At the PBEsol level, molybdenum digermanide (MoGe₂) in P6₂22 (remark: doubtful: two programs disagree under PBEsol) shows a refractive index n (λ = 589 nm) of 4.969.
According to r2SCAN, the neutral V(As) defect in MgNi₄As₂ in P4₂/mnm (28-atom cell, from the pure elements) has a defect formation enthalpy ΔHf of 1.89 eV.
At the r2SCAN+rVV10 level, a neutral W vacancy (site 1 of 3) in NbW3S3Se5 in Cm (24-atom cell, from the pure elements) (remark: doubtful: the cell, or its vacuum, may be too small for this result) shows a defect formation enthalpy ΔHf of 5.18 eV.
At the HSE12 level, the (110) surface of Pd2NiAu in P4/mmm (5.9 Å film) shows a largest on-site spin moment of 1.671 Bohr magnetons.
At the LDA level, In₂AlGaSe₃Te in Pm shows a calculated energy gap of 0.52 eV.
According to PBEsol, Mn₅O₈ in R3̄m has a DOS within ~0.4 eV of EF of 0.437 states/eV per atom, a spin polarization ratio near the Fermi energy of -54.01 % and a largest on-site spin moment of 3.456 Bohr magnetons. When Mn5O8 (C2/m) is measured, the ordered moment is 2.4 μB (for Mn, 9 K, neutron powder diffraction).
At the HSE06 level, the neutral Zn(Ni) defect (site 1 of 2) in Ni₄ZnO₅ in C2/m (30-atom cell) (remark: not the ground state) shows a calculated maximum bandgap in the neighbourhood of the Fermi energy of 3.290 eV, a calculated highest occupied to lowest unoccupied eigenvalue gap of 3.290 eV, a total spin moment ms of the cell of 22 Bohr magnetons and a largest on-site spin moment of 1.735 Bohr magnetons.
At the PBEsol level, PbSn₅Te₆ in C2/m shows a ΔEf of -0.30 eV/atom.
At the r2SCAN level, Li₃BiO₄ in I4̄3m shows a calculated energy gap of 1.71 eV.
At the r2SCAN+D3(BJ) level, SnWMoSe3S3 in Cm shows an average distance d_avg from S to the 2 nearest atoms of 2.459 angstrom and an average distance d_avg from Se to the 2 nearest atoms of 2.572 angstrom.
At the PBEsol level, YTi₂Co₃ in P4/mmm shows a min. optical phonon freq. at Γ (imag. as negative) of 81.92 cm^-1.
According to PBEsol, Ca₂Ti₂SO₅ in Fmm2 (remark: doubtful) has an electron effective mass m* of 1.84 m₀.
According to r2SCAN+rVV10+SOC, an ultrathin sheet of PbAt₂ in R3̄m (1 layer) has an energy of cleavage of 0.23 J/m2.
According to r2SCAN, the (001) surface of Zr8Bi in I4/mmm (6.3 Å film) has a DOS within ~0.2 eV of EF of 1.193 states/eV per atom.
According to EV93, a (101) surface slab of BaCaAsF (about 8 Å thick (on the ordered crystal's own axes)) has an IP of 3.10 eV.
At the HSE06 level, a (100) surface slab of KAgF₅ (about 13 Å thick (on the ordered crystal's own axes), with Cl for the outermost F) shows a calculated energy gap of 0.00 eV.
At the r2SCAN level, the Zr₄CoPd(101) surface in P4/mcc (8.3 Å film) shows a specific surface energy of 1.82 J/m2.
At the optB88-vdW level, the SrBiAs(001) surface in Cmcm (6.5 Å film) shows a work function of 3.89 eV.
At the r2SCAN level, CsNiC₂N₂Br in I4/mmm shows a C44 of 5.36 GPa, a largest on-site spin moment of 1.598 Bohr magnetons and an isotropic Poisson ratio (VRH) of 0.310.
According to LDA, the FePt₂(001) surface in I4₁/amd (5.7 Å film) (remark: doubtful) has a spin polarization ratio near the Fermi energy of -38.13 %.
At the HSE06 level, the TlNi₃O₆(010) surface in C2/m (16.9 Å film) shows a largest on-site spin moment of 0.871 Bohr magnetons.
At the r2SCAN level, Zn substituting for Ni in Ti3Ni in Pm-3n (1 in 8) shows an energy of substitution of 0.13 eV.
At the HSE06 level, the (100) surface of LaTiGe in P4/nmm (10.3 Å film) shows a calculated energy gap of 0.00 eV.
At the r2SCAN0 level, a neutral As vacancy in Ga2Al2P3As in Pm (32-atom cell) (remark: doubtful: a hybrid seldom loses a moment, so this one has probably kept a false state from its start) shows a calculated maximum bandgap in the neighbourhood of the Fermi energy of 1.492 eV, a calculated highest occupied to lowest unoccupied eigenvalue gap of 0.000 eV, a total spin moment ms of the cell of 0.000 Bohr magnetons and a largest on-site spin moment of 0.000 Bohr magnetons.
According to r2SCAN, the neutral Gaᵢ defect in BaGaP₂O₈ in C2/m (36-atom cell) has a maximum atomic displacement in the host lattice of 0.608 angstrom.
According to HSE12, a sheet of GeBi2Se4 in R-3m (2 layers) has an electron affinity (EA) of 4.79 eV.
At the r2SCAN level, the YTaN₂(112̄0) surface in P6₃/mmc (6.3 Å film) shows a specific surface energy of 2.30 J/m2.
According to MACE-MPA-0 (machine-learned potential), V substituting for Ti (site 6 of 6) in Ti2CN in P3m1 (1 in 24) has an energy of substitution of 1.50 eV.
At the HSE06 level, the Ir(Ru) defect (next to 7 Al and 1 Mo) in MoRu₆Al₅ in Immm (1 in 12) shows a DOS within ~0.4 eV of EF of 0.241 states/eV per atom.
According to HSE06, the Ca₃Ni₂Sn₄(010) surface in C2/m (9.1 Å film) has a calculated energy gap of 0.00 eV.
At the PET-OMAD-S (machine-learned potential) level, Nb₅Ru₃ in P4/mmm shows a GH of 48.73 GPa, a Hill-averaged Young's modulus of 135.9 GPa, a C11 of 258.5 GPa, a C12 of 212.2 GPa, a C13 of 172.8 GPa and a C33 of 291.6 GPa.
At the rVV10 level, an ultrathin sheet of AlB₇N₄P₄ in Cm (1 layer) shows a calculated energy gap of 0.00 eV.